Simulation summary

Crystal  Symmetry  System  Method  Calculated energy gap [eV]  experiment
CrWPt10  #139  -  r²SCAN+rVV10  0.00  -
TiVS2Te2  #187  at the lattice parameters of TiMoS2Te2  HSE06  0.00  -
Ti3CoIr2Al6  #65  under an applied pressure of 15 GPa  r2SCAN  0.00  -
TaNb2C3  P-6m2  -  HSE06  0.00  -
HfPd2Ni  #139  -  HISS  0.00  -
lithium aluminum disulfide  #156  -  LDA  2.62  -
Rb2NaAsBr2Cl4  #139  -  DD-r²SCANH  4.84  -
palladium(IV) oxide  #186  under biaxial strain of +1% in the (0001) plane  M06-SX  3.01  -
Sr2BiSbO6  #148  -  r²SCAN+rVV10  2.74  -
Al4SeS3  #8  -  HSE06+D3(BJ)  1.86  -
B1 lead monoselenide  -  under biaxial strain of +1.2% in the (110) plane  LDA  0.00  unstrained PbSe (Fm-3m): band gap = 0.28 eV (300 K, direct)
GdGaAl3  #42  -  HISS  0.00  -
orthorhombic strontium zirconium oxide  #62  -  r²SCAN50  8.73  -
CuAl5  #2  -  optB86b-vdW  0.00  -
InAl3P3Sb  #160  -  HISS  1.30  -
tellurium  #221  under an applied pressure of 4.5 GPa  PBEsol  0.00  Te (P3121) at ambient pressure: band gap = 0.33 eV
FrRbAg2Te2  #12  -  HSE06  1.20  -
Sc2HfO5  #15  -  PBEsol  4.07  -
Ca3Al2As4  #15  -  HSE06  1.72  -
SrCaZrPbO6  #146  under uniaxial strain of +0.8% in the [1-100] direction  GW (G0W0 from PBEsol)  3.63  -
InAlN2  #166  -  DSH  3.14  Al0.5In0.5N (alloy, wurtzite, P63mc): optical gap = 2.56 eV (film, sputtered on sapphire, degenerate n-type 10^20-10^21 cm-3, Burstein-Moss shifted)
GaBr2I  P63/mmc  -1.5% biaxial strain in the (11-20) plane  r2SCAN  1.24  -
AlBiSe  #11  -  HSE06+D3(BJ)  0.75  -
Ba5P4  #64  -  HSE06  1.59  -
orthorhombic InS  Pnnm  -  LDA (VWN)  0.72  band gap = 2.07 eV (β, orthorhombic, indirect)
CsSrCO3F  #187  -  HSEsol  5.90  -
TiMnRhGe  #216  -  LAK  0.49  -
Al3ZnIn2  #123  -  r2SCAN  0.00  -
Sr2GeS4  #11  -  vdW-DF2  1.92  -
In2At3  #141  -  PBEsol  0.00  -
Fr3LuF6  #87  -  HSE06  7.26  -
RbLiZnO2  #156  -  PBEsol  1.78  -